GGA-PBE run on Si2GeSn [P-4m2], -1% biaxial strain in the (001) plane finished: cell volume per atom = 25 Å3/atom
r²SCAN run on IrAg3 [P-6m2] finished: ρ0λ within the basal plane = 7.067 10⁻¹⁶ Ω m², bulk resistivity × MFP, c direction = 16.85 10⁻¹⁶ Ω m²
GLLB-SC run on fluoroperovskite CaCsF3 (remark: doubtful) finished: hole effective mass mh* harmonically averaged over directions = 1.986 mₑ
DFT-LDA run on Zn2STe [P-4m2], +1.2% biaxial strain in the (001) plane finished: hole effective mass mh* harmonically averaged over directions = 0.225 mₑ, strain energy = 1.723 meV per atom, average in-plane stress (tensile positive) = 0.997 GPa
GGA-PBEsol run on Mg2BaSb2 [P-3m1], +0.8% biaxial strain parallel to (0001) finished: strain perpendicular to the (0001) plane = -0.540 %
r²SCAN run on CaF2-type Al2Pt, +4.5% biaxial strain parallel to (110) finished: cell volume per atom = 18 Å3/atom; vs observed: unstrained Al2Pt (Fm-3m): volume = 17.20 Å³/atom (diffraction)
GGA-PBEsol run on NiTi [P4/nmm] finished: cell volume per atom = 13 Å3/atom; vs observed: NiTi (P21/m): volume = 13.68 Å³/atom (diffraction)
r²SCAN run on MoWGe2Si2 [P4/mmm] finished: formation energy per atom = -0.2 eV per atom
GGA-PBEsol run on Al5CuMoW [P4/mmm] finished: density of electronic states g(E) within roughly 0.2 eV on either side of the Fermi level = 0.116 states/eV per atom, G_Hill = 109.2 GPa, E_VRH = 266.9 GPa, single-crystal elastic constant C11 = 266.4 GPa, single-crystal elastic constant C12 = 145.8 GPa, single-crystal elastic constant C13 = 74.06 GPa
PET-OMat-S (machine-learned potential) run on HfNiSi [F-43m] (remark: doubtful) finished: Tr(κL)/3 at 300 K = 33.11 W/m·K, average κL at 300 K (isotopically pure) = 33.73 W/m·K
PET-OMat-S (machine-learned potential) run on SrMg2N2 [P-3m1] finished: formation energy per atom = -0.7 eV per atom
GGA-PBEsol run on Cu3Au-type Ir3Zr (remark: without LO-TO splitting) finished: ω_max(Γ) = 213 cm⁻¹
GGA-PBEsol run on AlCaSiH [P3m1], -1% biaxial strain parallel to (0001) (remark: doubtful: the gap is so narrow that the bands may be inverted) finished: conduction-band effective mass = 0.27 mₑ
PET-OMAD-S (machine-learned potential) run on Cu2AgRu [P3m1] (remark: without LO-TO splitting) finished: ω_max(Γ) = 247 cm⁻¹
vdW-DF run on antifluorite Na2Se finished: conduction-band effective mass = 0.26 mₑ
GGA-PBEsol run on BiNaSe2 [R-3m] finished: K0 = 38 GPa
r²SCAN run on SnPdAuIn [P3m1] finished: cell volume per atom = 21 Å3/atom
GFN1-xTB (tight binding) run on In4P3As [I-42m] finished: single-crystal elastic constant C44 = 29.46 GPa, Voigt-Reuss-Hill Poisson ratio ν_VRH = 0.341, Vickers hardness (empirical model) = 3.424 GPa, polycrystalline longitudinal sound velocity = 4.402 km s⁻¹, S-wave velocity of the polycrystalline material = 2.165 km s⁻¹, Debye temperature from elastic constants = 241.5 K
GGA-PBEsol run on Ni2YP2 [I4/mmm] finished: cell volume per atom = 14 Å3/atom
GGA-PBEsol run on GaBNP [P3m1] finished: unit-cell parameter a = 3.179 Å, unit cell dimension c = 5.352 Å, mass density = 4.448 g/cm3, average nearest-neighbor distance ⟨dNN⟩ = 1.773 Å, minimum first-shell coordination distance d_min of P = 1.976 Å, longest P–X distance (X = first-shell neighbor) = 1.976 Å
GGA-PBEsol run on CsCl-type RuSi [Pm-3m], +1.5% uniaxial strain along [110], other dimensions held finished: direction-averaged ωp = 5.517 eV, orientation-averaged ρλ product = 17.60 10⁻¹⁶ Ω m², strain energy = 3.329 meV per atom, σ (uniaxial, tension positive) = 5.717 GPa
GGA-PBE run on AgNi2Ge [Fm-3m] (remark: doubtful: it includes the strain energy of another functional's geometry) finished: formation energy per atom = 0.0 eV per atom
GGA-PBEsol run on Al2ScN3 [I-4m2], uniaxial strain ε = -1.5% along [110] finished: K0 = 181 GPa
DFT-LDA run on rock-salt KBr [Fm-3m] finished: cell volume per atom = 32 Å3/atom; vs observed: volume = 35.94 Å³/atom (diffraction)